Calculations on Se (P3₁21) with HSE06@PBE yield a calculated Eg (direct) of 1.076 eV. When it is measured, the smallest direct gap is 1.95 eV (at an unstated temperature). Calculations on GaP with PBEsol+D3 yield a calculated E_gap of 1.52 eV. When GaP (F-43m) is measured, the band gap is 2.26 eV (cubic, 300 K). Calculations on Hg2Zn3SeTe4 (Imm2) (-3% biaxial strain in the (001) plane) with PET-OMat-S (machine-learned potential) yield an E_strain of 8.877 meV/atom and an average of the two in-plane principal stresses (tension taken as positive) of -1.559 GPa. With PW91, we obtain for BiKMg (P4/nmm) an E_f of -0.55 eV atom⁻¹.